Calculated properties

1. In2Te (P-3m1): r²SCAN+rVV10 atomic volume 34.4 Å3/atom
2. FeSb2O4 (P42/mbc, #135): r²SCAN atomic volume 15.8 Å3/atom; vs experimental value: volume 15.58 Å³/atom (diffraction)
3. LuGeTe4 (Cmcm, #63): r²SCAN+D4 smallest principal value of ħω_p 0.23 eV, negative of the ratio of the real to the imaginary part of the permittivity at 633 nm 0.00, R at 633 nm 44 %, solar absorptance of a flat surface 49 %, visible light transmittance of a 10 nm thick film 70 %
4. SrCa3Pt (Cmmm): r²SCAN width of the hyperbolic energy window 0.00 eV, chroma C* 18, CIELAB lightness 83, color coordinate a* -4, b* (yellowness/blueness) 17, smallest principal value of ħω_p 2.25 eV
5. ScTiN (R-3m, #166): PBEsol (remark: the magnetic order is undecided) maximum magnetic moment on an individual atom 0.08 μ_B, spontaneous magnetization 0.05 T, magnitude of the spin polarization at the Fermi level 8 %, energy gain of the FM state over the most stable alternative spin configuration 2 meV per magnetic atom
6. ZnBeSi2O6 (R-3, #148): r²SCAN+rVV10 calculated electronic band gap 4.77 eV
7. SrPo6Te2 (P4/nmm, #129), wavelength: 350, thickness: 10: PBEsol b* (yellowness/blueness) 7, chroma C* 7, solar absorptance of a flat surface 10 %, luminous transmittance in daylight (10 nm film) 43 %, width of the hyperbolic energy window 0.69 eV, polarization contrast in reflectance at 350 nm 16 points
8. AgCd4P3 (I-4m2, #119): r²SCAN mass per unit volume 5.99 g cm⁻³, energy relative to competing phases 122 meV atom⁻¹, cohesion energy 2.19 eV per atom, density of states at the Fermi level 0.00 per eV per atom